{"compound": "Sc2O3", "space_group": "C2/m", "method": "r2SCAN0", "magnetic moment per atom [Bohr magnetons per atom]": 0.0}
{"compound": "Y6C2O2N", "space_group": "P-3m1", "method": "r²SCAN", "minimum plasma energy ħω_p over all directions [eV]": 1.47, "largest principal plasma frequency [eV]": 3.70, "plasma energy along the a direction [eV]": 3.70, "unscreened plasma frequency along b [eV]": 3.70, "c-axis plasma frequency [eV]": 1.47, "rms electron velocity at the Fermi level [10⁵ m/s]": 5.29}
{"compound": "Al2SnTe4", "space_group": "I4, no. 79", "method": "r²SCAN", "V/N [Å^3/atom]": 33}
{"compound": "AsCs2Te3Tl(110) slab", "space_group": "P213, no. 198", "method": "r2SCAN+rVV10", "surface energy σ [J/m^2]": 0.3}
{"compound": "Li5Ti10VO20", "space_group": "I-4", "method": "r²SCAN", "magnetic moment per atom [Bohr magnetons per atom]": 0.0}
{"compound": "Ag2MgSnTe4", "space_group": "I-4, no. 82", "system": "temperature: 900, carriers: electrons, doping: 19", "method": "r²SCAN", "AMSET electron mobility along the second-best axis at 900 K [cm²/(V s)]": 48, "relative contribution of polar optical phonons to electron scattering in the pure crystal at 900 K [%]": 83, "inverse electron lifetime due to polar phonons in the impurity-free crystal at 900 K [per ps]": 78.6, "AMSET carrier mobility at an n-type doping level of 10¹⁹ cm⁻³ and T = 900 K [cm²/(V s)]": 35, "electrical conductivity at an electron concentration of 10¹⁹ cm⁻³ and 900 K (AMSET) [S/cm]": 56, "(S²σ)_max along the best-performing axis (n-type, T = 900 K, AMSET) [μW/(cm K²)]": 12.1}
{"compound": "Co4CuGe5Nb3Ti2", "space_group": "R3m, no. 160", "method": "r²SCAN", "V/N [Å^3/atom]": 15}
{"compound": "CsMg3GeSb", "space_group": "P4/nmm", "method": "HSE", "formation energy from the elements [eV per atom]": -0.5}
{"compound": "Al7GeSb7SiSn2", "space_group": "P3m1, no. 156", "method": "HSE", "calculated band gap Eg [eV]": 0.7}
{"compound": "γ-CuI", "space_group": "F-43m", "system": "(110) surface", "method": "r²SCAN", "surface energy σ [J/m^2]": 0.1}
{"compound": "AgCuIn2S4", "space_group": "I-4, no. 82", "system": "bands: hse06, direction: fastest, kelvin: 300, field: 100, length: 50", "method": "ensemble Monte Carlo (on r2SCAN's valleys corrected by HSE06)", "electron peak velocity v_peak [10⁷ cm/s]": 1.94, "electric field to reach 90% of the maximum electron drift velocity [kV/cm]": 19, "electric field at peak electron drift velocity [kV/cm]": 27, "drop in electron drift velocity from its peak to its value at twice the peak field [%]": 27, "electron drift velocity at 100 kV/cm [10⁷ cm/s]": 0.93, "ensemble-averaged electron energy at a field strength of 100 kV/cm [eV]": 0.980}
{"compound": "As4K6Mg3S12(100) slab", "space_group": "I-43d, no. 220", "method": "r²SCAN", "remark": "may be polar", "surface energy σ [J/m^2]": 0.4}
{"compound": "LaMnO3", "space_group": "Pnma", "method": "HSE", "formation energy from the elements [eV per atom]": -2.8, "experiment": "formation enthalpy -1425 kJ/mol (298.15 K, experimental standard enthalpy)"}
{"compound": "ordered In2Te3.5Se1.5", "space_group": "Pm, no. 6", "method": "r2SCAN+rVV10 with the gap of HSE06, with independent particles", "n_max at 1550 nm": 3.70}
{"compound": "Bi2ClDyO4", "space_group": "P4/mmm, no. 123", "method": "HSE", "crystal density [g/cm^3]": 8.46, "decomposition energy (negative if stable) [meV per atom]": -74}
{"compound": "K2NbO6Ta", "space_group": "R3m, no. 160", "method": "r²SCAN", "formation energy from the elements [eV per atom]": -2.9}
{"compound": "Co2KP2(001) slab", "space_group": "I4/mmm, no. 139", "system": "spin polarisation off", "method": "r²SCAN", "surface energy σ [J/m^2]": 0.4}
{"compound": "F6InSn", "space_group": "R-3, no. 148", "method": "r2SCAN, harmonic", "r2SCAN wavenumber of the lowest Γ-point optical phonon (negative when imaginary) [1/cm]": 80, "r2SCAN maximum zone-center phonon frequency without the nonanalytic correction [1/cm]": 424, "lowest r2SCAN vibrational frequency among modes that double the unit cell (negative for an imaginary mode) [1/cm]": -326, "largest-magnitude imaginary frequency in the r2SCAN phonon spectrum (shown as negative, 0 if none) [1/cm]": -326, "highest phonon frequency calculated with r2SCAN [1/cm]": 467}
{"compound": "Nb2SiTe4", "space_group": "P-1", "method": "r2SCAN+rVV10", "V/N [Å^3/atom]": 26}
{"compound": "As2SeTe2", "space_group": "P21, no. 4", "system": "temperature: 600, bands: hse06, carriers: electrons, doping: 19", "method": "r2SCAN's bands fitted to HSE06's (with spin-orbit coupling)", "band-gap energy of the bands employed, from HSE06 with spin-orbit coupling (SOC) [eV]": 0.97}
{"compound": "AgLuTe4V2", "space_group": "P21/m, no. 11", "method": "HSE", "calculated minimum direct band gap [eV]": 1.75}
{"compound": "Se4Te3", "space_group": "R-3m, no. 166", "system": "start: r²SCAN", "method": "G₀W₀@r2SCAN", "G0W0 quasiparticle lifetime of electrons 2 eV above the Fermi level [fs]": 5.1, "G0W0 electron inelastic mean free path at 2 eV [nm]": 4.4, "hot-hole lifetime at 2 eV (G0W0) [fs]": 6.6, "hole λ_inel (2 eV, G₀W₀) [nm]": 6.6, "G0W0 electron inelastic mean free path at 5 eV [nm]": 5.6}
{"compound": "Y3Zn2Al2Ge4As", "space_group": "R3m", "method": "Meep, on r2SCAN", "extinction ratio of the wire-grid polariser at a wavelength of 365 nm [dB]": 40.2, "WGP transmittance at 365 nm [%]": 63}
{"compound": "AgNaO8Sc2Zn4", "space_group": "R-3m, no. 166", "system": "temperature: 300", "method": "r²SCAN", "max. principal κL (300 K, BTE, r2SCAN) [W/(m K)]": 16.64, "directionally averaged lattice thermal conductivity κl at 300 K for a monoisotopic composition (Peierls–Boltzmann equation, r2SCAN) [W/(m K)]": 13.38, "Γ_4ph/Γ_total of heat-carrying phonons at 300 K (r2SCAN, BTE) [%]": 8.8, "cutoff MFP giving half of the total lattice thermal conductivity at 300 K by the BTE with the r2SCAN meta-GGA [nm]": 29.1, "aa component of the lattice thermal conductivity tensor at 300 K (BTE with r2SCAN force constants) [W/(m K)]": 16.64, "r2SCAN lattice thermal conductivity κL in the b direction at 300 K from the phonon Boltzmann equation [W/(m K)]": 16.64}